Simulation summary

## BaCu3Te3 [P63/m]
r2SCAN+rVV10 results
average volume per atom: 27.6 Å3/atom

## La3Rh4In7 [C2/m, monoclinic]
r2SCAN results
average volume per atom: 22.7 Å3/atom

## Y2ScZrN4 [P2/m, monoclinic]
r2SCAN results
average volume per atom: 13.0 Å3/atom

## CuP2O6 [C2/c, monoclinic]
r2SCAN results
average volume per atom: 14.4 Å3/atom

## C6H8N2O6 [P-1, triclinic]
r2SCAN+rVV10 results
average volume per atom: 9.0 Å3/atom
measured: volume 8.84 Å³/atom (120 K, diffraction)

## ScMnFe2C [P4/mmm, tetragonal]
r2SCAN results
average volume per atom: 12.7 Å3/atom

## SrAgIn4 [Cmcm, orthorhombic]
r2SCAN results
average volume per atom: 25.9 Å3/atom

## C11H11NO6 [P-1, triclinic]
r2SCAN+rVV10 results
average volume per atom: 9.1 Å3/atom

## Li4IrTcO6 [C2, monoclinic]
r2SCAN results
average volume per atom: 8.9 Å3/atom

## SrPt2Zn9 [I41/amd, tetragonal]
r2SCAN results
average volume per atom: 16.2 Å3/atom

## La3Pt4P2 [C2/m, monoclinic]
r2SCAN results
average volume per atom: 21.8 Å3/atom

## SrCaNiWO6 [Pc]
r2SCAN+U results
average volume per atom: 11.9 Å3/atom

## Sn2NbCl8 [C2/m, monoclinic]
r2SCAN+rVV10 results
average volume per atom: 27.9 Å3/atom

## Ce3WO6Cl3 [P63/m, hexagonal]
r2SCAN+U results
average volume per atom: 15.9 Å3/atom

## Nb5Bi4 [I4/m, tetragonal]
r2SCAN results
average volume per atom: 22.9 Å3/atom

## Ho3Ru4Si12 [Cmce, orthorhombic]
r2SCAN results
average volume per atom: 15.8 Å3/atom

## Sr4Ag3Ge [Pmm2]
r2SCAN results
average volume per atom: 31.2 Å3/atom

## CsRa2Cr2F11 [I4/mmm, tetragonal]
r2SCAN+U results
average volume per atom: 18.1 Å3/atom

## Ni3PtSi4 [P21/m, monoclinic]
r2SCAN results
average volume per atom: 12.7 Å3/atom

## CaGaNbO5 [C2/c, monoclinic]
r2SCAN results
average volume per atom: 12.9 Å3/atom

## Ag2ZnAlSe4 [I-4, tetragonal]
r2SCAN+rVV10 results
average volume per atom: 24.1 Å3/atom

## Rb3Na2NpF9 [P-3m1]
r2SCAN+U results
average volume per atom: 17.9 Å3/atom

## LaMgInSn [Pmmm]
r2SCAN results
average volume per atom: 26.9 Å3/atom

## MgBe2TeO6 [C2/c, monoclinic]
r2SCAN results
average volume per atom: 10.1 Å3/atom